{"compound": "CdZnO2 (cadmium zinc oxide)", "space_group": "P3m1", "method": "r2SCAN", "mass per unit volume [g/cm3]": 6.78, "energy above the lowest-energy combination of other phases [meV/atom]": 110, "cohesive energy (E_coh) [eV per atom]": 3.39}
{"compound": "InPbSeI", "space_group": "R3m", "method": "HSE06", "calculated bandgap energy [eV]": 0.77}
{"compound": "Os3Al3Ge2 (osmium aluminum germanide)", "space_group": "P4/mmm", "method": "r2SCAN", "calculated bandgap energy [eV]": 0.00}
{"compound": "ScInO3 (scandium indium oxide)", "space_group": "R-3", "method": "AMSET without the carriers' screening of phonons (r²SCAN's bands fitted to HSE06's, with spin-orbit coupling)", "AMSET electron drift mobility at T = 900 K [cm² V⁻¹ s⁻¹]": 9, "maximum n-type power factor at 900 K (AMSET) [μW/(cm K²)]": 2.3, "thermoelectric power from AMSET for 10¹⁹ electrons/cm³ at 900 K [μV/K]": -308, "peak n-type ZT at 900 K with an assumed lattice thermal conductivity": 0.18, "electron mobility μ_e at 900 K along the second-highest-mobility axis (AMSET) [cm² V⁻¹ s⁻¹]": 9, "intrinsic electron–polar-phonon scattering rate at 900 K [per ps]": 374.5}
{"compound": "Fe2Li2KRb3F12", "space_group": "Pn-3m", "method": "r2SCAN", "remark": "the magnetic order is undecided", "maximum magnetic moment on an individual atom [μB]": 4.03, "saturation magnetic polarisation J_s [T]": 0.00, "magnetic energy difference ΔE = E_other − E_FM (lowest-energy other order) [meV per magnetic atom]": -2}
{"compound": "Ga2HfSnO7 (gallium hafnium tin oxide)", "space_group": "P-1", "method": "MPB, on r²SCAN with the gap of HSE06", "short-wavelength limit of anomalous group-velocity dispersion in a waveguide [nm]": 576}
{"compound": "HgK2GeTe4", "space_group": "I-42m", "method": "HSE06", "calculated bandgap energy [eV]": 1.02}
{"compound": "AuAg2Ge5P6", "space_group": "I-42m", "system": "(211) surface plane", "method": "r²SCAN+rVV10", "remark": "may be polar", "E_surf [J/m^2]": 1.03}
{"compound": "Ba3Sc2IrO9 (barium scandium iridium oxide)", "space_group": "P-3m1", "method": "r2SCAN", "maximum magnetic moment on an individual atom [μB]": 1.12, "saturation magnetic polarisation J_s [T]": 0.00, "magnetic energy difference ΔE = E_other − E_FM (lowest-energy other order) [meV per magnetic atom]": -35}
{"compound": "YCo3O6 (yttrium cobalt oxide)", "space_group": "Pnma", "method": "r2SCAN", "calculated bandgap energy [eV]": 1.03}
{"compound": "In2Ag2Te3S", "space_group": "C2", "method": "strained cells' stresses (r²SCAN+rVV10)", "AMSET input longitudinal modulus [GPa]": 63}
{"compound": "Bi2Sn3Au3Ni2Sc5", "space_group": "Imm2", "method": "HSE06", "cell volume per atom [Å3/atom]": 21.6}
{"compound": "CaLaAgSb2 (calcium lanthanum silver antimonide)", "space_group": "Cmc21", "method": "r2SCAN", "shear elastic modulus [GPa]": 23, "Young's modulus E [GPa]": 58}
{"compound": "intermetallic Fe3Pt", "space_group": "Pm-3n", "system": "(100) surface plane", "method": "r2SCAN", "E_surf [J/m^2]": 2.20}
{"compound": "Hf4Ru7As6", "space_group": "Im-3m", "system": "gap: HSE06, wavelength: 365, period: 100, width: 30, height: 150", "method": "PBEsol, with independent particles", "film refractive index at 365 nm": 3.47, "imaginary part of the film's refractive index at 365 nm": 3.26}
{"compound": "intermetallic Nb2Co3Sn2", "space_group": "R3m", "method": "r2SCAN", "magnetic moment per atom [μB/atom]": 0.43}
{"compound": "ScZr2", "space_group": "Cmcm", "method": "r2SCAN", "bulk modulus B [GPa]": 82}
{"compound": "BaNi7Al4Ti2O18", "space_group": "P-1", "method": "r²SCAN+U", "cell volume per atom [Å3/atom]": 10.1}
{"compound": "Lu2S3 (lutetium sulfide)", "space_group": "R-3c", "experiment": "band gap = 3.2 eV", "method": "HSE06", "calculated direct gap E_g^dir [eV]": 3.85, "calculated SOC-corrected band gap [eV]": 3.44}
{"compound": "Cd3Li2GeTe3Se2S", "space_group": "P1", "system": "(010) surface plane", "method": "r²SCAN+rVV10", "E_surf [J/m^2]": 0.36}
{"compound": "In4AuPt3Mg4Li4", "space_group": "P-43m", "system": "(110) surface plane", "method": "PBEsol", "E_surf [J/m^2]": 1.05}
{"compound": "intermetallic Mg4In", "space_group": "I4/m", "method": "r2SCAN", "cell volume per atom [Å3/atom]": 22.5}
{"compound": "Pt2Au4Ge", "space_group": "I4/mmm", "method": "r2SCAN", "mass per unit volume [g/cm3]": 17.89, "energy above the lowest-energy combination of other phases [meV/atom]": 129, "cohesive energy (E_coh) [eV per atom]": 4.16, "N(E_F) [per eV per atom]": 0.39}
{"compound": "Ga5P3Se3", "space_group": "Pmc21", "method": "r²SCAN+rVV10", "enthalpy of formation [eV per atom]": -0.58}
{"compound": "Ti7O13 (titanium oxide)", "space_group": "P-1", "method": "HSE06, on the structure from r²SCAN+U", "high-frequency dielectric constant": 6.46}
{"compound": "TaCsB2O6", "space_group": "Pmn21", "system": "(010) surface plane", "method": "r2SCAN", "ionization energy [eV]": 6.09}
{"compound": "TlAlF6 (thallium aluminum fluoride)", "space_group": "Fm-3m", "method": "HSE06 with spin-orbit coupling where it matters, at 300 K", "n-type DOS effective mass m_d* at the HSE06 level [m₀]": 0.55}
{"compound": "Zr5C4O", "space_group": "R-3m", "method": "r2SCAN", "shear elastic modulus [GPa]": 154, "Young's modulus E [GPa]": 374}
{"compound": "BaMgZnS3 (barium magnesium zinc sulfide)", "space_group": "Pmn21", "method": "r2SCAN", "hydrostatic piezoelectric charge coefficient [pC/N]": 1.6, "minimum principal converse piezoelectric coefficient d with the field along the polar axis [pC/N]": -14.5, "max. piezoelectric shear coefficient d_shear [pC/N]": 28.9, "largest squared coupling factor of the thickness-shear mode [%]": 14.8, "clamped-film sensing figure of merit [GV/m]": 9.8}
{"compound": "alpha-GeTe", "experiment": "density = 6.14 g/cm³", "method": "HSEsol", "calculated direct gap E_g^dir [eV]": 0.89, "mass per unit volume [g/cm3]": 6.27, "energy above the lowest-energy combination of other phases [meV/atom]": 18}
{"compound": "Sn4Ag3KSi6As12", "space_group": "R3m", "system": "temperature: 300, bands: hse06, carriers: holes, doping: 19", "method": "AMSET without the carriers' screening of phonons (r²SCAN's bands fitted to HSE06's, with spin-orbit coupling)", "AMSET thermopower at 300 K for 10¹⁹ cm⁻³ hole doping [μV/K]": 342, "(S²σ)_max for hole doping (AMSET, T = 300 K) [μW/(cm K²)]": 21.8, "p-type PF_max (AMSET, best axis, 300 K) [μW/(cm K²)]": 42.9, "AMSET peak σS² along the most favorable axis divided by σS² along the least favorable axis at equal p-type doping and 300 K": 3.8, "p-type zT_max at 300 K for an assumed κ_lat": 0.51}
{"compound": "CaSr2Ge2N2", "space_group": "P21/m", "method": "r²SCAN's bands fitted to HSE06's (with spin-orbit coupling)", "band gap E_g used in the calculation (HSE06 including spin–orbit interaction, overlap counted as negative) [eV]": -1.96}